Simulation summary

1. Ge5 S5 Se1 Sn1 [P3m1]: MACE-MPA-0 (machine-learned potential) volume 22.3 Å³ per atom
2. Co4 Ni3 Pd2 Pt1 [P4mm]: DFT (PBEsol) volume 11.9 Å³ per atom
3. Ba1 In4 Sb2 [C2/m]: DFT (PBEsol) volume 29.8 Å³ per atom
4. Bi2 Ga1 S6 Sb1 [R3m]: HSE06+D3(BJ) volume 22.5 Å³ per atom
5. Cr1 Hf1 N7 Nb5 [I4mm]: MACE-MPA-0 (machine-learned potential) volume 10.9 Å³ per atom
6. Nb1 O10 Ta3 [Cm], +1.6% biaxial strain parallel to (001): DFT (PBEsol) volume 14.1 Å³ per atom
7. As2 Ba1 O8 V1 [C2/m], +0.5% biaxial strain parallel to (001): DFT (PBEsol) volume 14.5 Å³ per atom [experimental value: unstrained As2 Ba1 O8 V1 (P21/c): volume 13.99 Å³/atom (diffraction)]
8. C16H4Cl4N4 [P-1], at 1 GPa: rVV10 volume 11.7 Å³ per atom [experimental value: C16H4Cl4N4 (P-1) at ambient pressure: volume 12.89 Å³/atom (296 K, diffraction)]
9. Ge4 Nb1 Ta2 Ti3 [Amm2], -1% biaxial strain parallel to (001): PET-MAD-S 1.6 (machine-learned potential) volume 15.9 Å³ per atom
10. Pb3 S4 Sn1 [Pm-3m]: DFT (r2SCAN) volume 26.1 Å³ per atom
11. Al2 Co4 Cr1 Ru1 [R-3m]: DFT (PBEsol) volume 11.6 Å³ per atom
12. F1 I1 O2 [Cc]: SevenNet-0+D3(BJ) (machine-learned potential) volume 16.3 Å³ per atom
13. Sn2GeSiN4 [I-42m]: DFT (r2SCAN) volume 13.4 Å³ per atom
14. As1 La2 P1 [P4/mmm]: PBEsol+D3 volume 27.1 Å³ per atom
15. Ti2AlN [P63/mmc]: DFT (r2SCAN) volume 13.1 Å³ per atom
16. Li3TaNb2Co3Al3 [Imm2], Imm2 order with 33% unlike pairs: DFT (PBEsol) volume 13.3 Å³ per atom
17. B2 Ni3 Pt2 [C2/m], at 4.5 GPa: DFT (PBEsol) volume 10.2 Å³ per atom
18. CrCoPt6 [P4mm]: DFT (PBEsol) volume 14.2 Å³ per atom
19. Cu2 Fe1 Ga1 O4 [P-6m2]: hybrid DFT (HSE06) volume 11.2 Å³ per atom
20. PdCoO2 delafossite, -2% strain applied along the [0001] axis: DFT (PBEsol) volume 10.0 Å³ per atom
21. Co1 Rh1 W2 [P1]: DFT (r2SCAN) volume 13.8 Å³ per atom
22. Fe1 Ni1 Pt6 [P4/mmm], -1% biaxial strain parallel to (001): SevenNet-l3i5 (machine-learned potential) volume 14.5 Å³ per atom
23. Bi1 Ge1 Sb1 Se4 [Cm]: r2SCAN+rVV10 volume 26.7 Å³ per atom
24. Ga4Al3NSb6 [R3m]: DFT (PBEsol) volume 26.2 Å³ per atom